DFT results

formula & space group & system & theory & remark & calculated band-gap energy [eV] & experimental value \\
\hline
wurtz-stannite AgCd$_2$GaS$_4$ & - & - & DD-RSH-CAM & - & 2.6 & band gap 2.28 eV (single crystal, 297 K, optical absorption edge) \\
Co2Pd2Ni3 & Cm & +1.5% shear strain between [010] and [100] & DFT (PBEsol) & - & 0.0 & - \\
LaNiRuAl2 & P4/nmm & - & vdW-DF & - & 0.0 & - \\
monoclinic CsSe$_2$Ti & C2/c & - & HSE06 hybrid DFT & - & 1.9 & - \\
tetragonal MgPb$_3$S$_2$SeTe & I4mm & - & TPSS & - & 0.7 & - \\
monoclinic Co$_2$Fe$_3$Mn$_6$Ni & Cm & biaxially strained by +0.5% in the (001) plane & HSE06 hybrid DFT & - & 0.0 & - \\
CuNiO2 & I4122 & +3% biaxial strain in the (100) plane, other dimensions held & HSE06 hybrid DFT & - & 0.0 & CuNiO2 (phase not stated): band gap 2.4 eV (sol-gel film on p-Si) \\
Bi2AlS4I & C2/m, #12 & +2% biaxial strain in the (001) plane & TM & - & 1.6 & - \\
rhombohedral Au$_5$In & R32 & - & HSE06 hybrid DFT & - & 0.0 & - \\
trigonal FeO$_6$RuSr & P$\bar{3}$1m & - & HSE06 hybrid DFT & not the ground state & 0.0 & - \\
orthorhombic Hf$_2$Ir$_6$Sc$_3$Zr & Cmmm & - & r2SCAN meta-GGA & - & 0.0 & - \\
rhombohedral Ba$_6$Ni$_5$O$_{15}$ & R32 & 9 GPa & DFT (PBEsol) & - & 0.0 & - \\